First-principles data

r2SCAN gives CaCdSi in Cmcm a lattice constant a of 4.484 Å, a cell parameter along the b axis of 7.759 Å, a lattice parameter c of 8.107 Å, a volumetric mass density of 4.252 g/cc, a mean nearest-neighbour (NN) spacing of 2.820 Å and a mean Cd–neighbor distance (3 nearest neighbors) of 2.588 Å.
PET-MAD-S 1.6+D3(BJ) (machine-learned potential) gives Ba2ZnSeO6 in Fm-3m (under biaxial strain of +2.4% in the (001) plane, other dimensions fixed) a frequency of the lowest Γ-point optical mode (negative values denote imaginary frequencies) of 62.39 1/cm.
BEEF-vdW predicts that Co8Al3C in P422 has a volume per atom of 11 Å3/atom.
r2SCAN predicts that MgCdZn2S4 in P-42m (+1% biaxial strain in the (001) plane) has a strain energy per atom of 0.940 meV per atom and an average in-plane stress (σxx + σyy)/2 (tensile > 0) of 0.686 GPa.
HSE06 gives Zr3NiO in Cmcm a volume per atom of 16 Å3/atom.
PBEsol predicts that CsAuF6 in R-3m (+1% biaxial strain in the (0001) plane) (remark: without LO-TO splitting) has a highest optical phonon frequency at Γ of 614 1/cm. As measured, unstrained CsAuF6 (R-3) has a highest zone-centre phonon of 640 cm⁻¹ (powder, infrared absorption).
r2SCAN gives Sc4PAsBiSb in P2/m a D(E) averaged from about 0.4 eV below to about 0.4 eV above EF of 0.226 states/eV per atom, a maximum zone-centre vibrational frequency of the computational cell of 285.2 1/cm and an enthalpy of mixing ΔH_mix from the P2/m end members Sc4PAsSb2 and Sc4PAsBi2 of -1.441 meV per atom.
mBEEF predicts that Gd3CoSn in Pm-3m has a magnetic moment per atom of 4.5 μB/atom.